Computed values

PBEsol gives Ti4C in I4_1/amd a lowest zone-centre optic mode frequency (negative when imaginary) of 84.95 cm⁻¹.

SevenNet-0 (machine-learned potential) predicts that CuInTe2 in I-42d has a V/N of 31.2 A^3/atom. Experimentally, it has a volume of 29.33 Å³/atom (diffraction).

HSE06+D3 predicts that TiZr3SSe7 in P3m1 ((0001) biaxial strain, ε = -0.5%) has a strain perpendicular to the (0001) plane of 0.149 %.

PBEsol+D3 gives Ba3In4O9 in R32 a hole conductivity effective mass (directional harmonic mean) of 1.516 m_e.